Simulation summary

PBE+U run on NiZnGeO4 in Pnma finished: heat of formation = -1.76 eV per atom
DFT-PBE run on La2CdTe4 in I-42d finished: heat of formation = -1.16 eV per atom
PET-OMat-S (machine-learned potential) run on V4CN3 in Pm-3m finished: heat of formation = -0.89 eV per atom
DFT (LDA) run on CdCuPb2O4 in I4mm (remark: doubtful: it includes the strain energy of another functional's geometry) finished: heat of formation = -0.91 eV per atom
PET-OMAD-S (machine-learned potential) run on In3PAs2 in Imm2 finished: heat of formation = -0.20 eV per atom
revPBE run on CoVS4 in Cmmm (remark: doubtful: it includes the strain energy of another functional's geometry) finished: heat of formation = -0.28 eV per atom
WC run on PtCu2 in P-3m1 finished: heat of formation = -0.09 eV per atom
DFT-PBE run on HfSn3O8 in P-4m2 (remark: doubtful: it includes the strain energy of another functional's geometry) finished: heat of formation = -1.86 eV per atom
DFT-r2SCAN run on LaHfNO2 in Pmma (remark: doubtful: it includes the strain energy of another functional's geometry) finished: heat of formation = -3.10 eV per atom
PBE+U run on CsAgCrO3 in C2/c finished: heat of formation = -1.60 eV per atom
DFT-PBEsol run on Ba4GeSeTe4 in R3m finished: heat of formation = -1.39 eV per atom
DFT-PBEsol run on CuZnO2 in P-6m2 (remark: doubtful: it includes the strain energy of another functional's geometry) finished: heat of formation = -0.90 eV per atom
DFT-PBEsol run on In5P2As3 in R3m finished: heat of formation = -0.19 eV per atom
DFT-PBE run on Co4TiZrSi4 in C2/m (remark: doubtful: it includes the strain energy of another functional's geometry) finished: heat of formation = -0.69 eV per atom
DFT-PBE run on Ti2P4Te in P-6m2 (remark: doubtful: it includes the strain energy of another functional's geometry) finished: heat of formation = 0.01 eV per atom
MACE-MPA-0+D3(BJ) (machine-learned potential) run on Ca2In2O5 in Ima2 finished: heat of formation = -2.37 eV per atom
PBE+U run on SrEu2Au2 in R-3 finished: heat of formation = -0.67 eV per atom
vdW-DF run on MgMnTe2 in Pmn21 (remark: not the ground state; doubtful: it includes the strain energy of another functional's geometry) finished: heat of formation = -0.58 eV per atom
optB88-vdW run on Mo2Se3Te in P3m1 finished: heat of formation = -0.51 eV per atom
PBE+U run on Mn4Co3O8 in C2/m finished: heat of formation = -1.69 eV per atom
SevenNet-l3i5+D3(BJ) (machine-learned potential) run on OsSe2 in Pnnm finished: heat of formation = -0.21 eV per atom [observed: OsSe2 (Pa-3): formation enthalpy -136 kJ/mol, or -0.4698 eV/atom (powder, 298 K, torsion effusion decomposition pressures)]
PBE+U run on Gd2Pt2O7 in Fd-3m finished: heat of formation = -2.41 eV per atom
PET-OMat-S (machine-learned potential) run on Zn6S5Te in P3m1 finished: heat of formation = -0.72 eV per atom
DFT (LDA) run on VNbTe4, free-standing 2D crystal finished: heat of formation = -0.30 eV per atom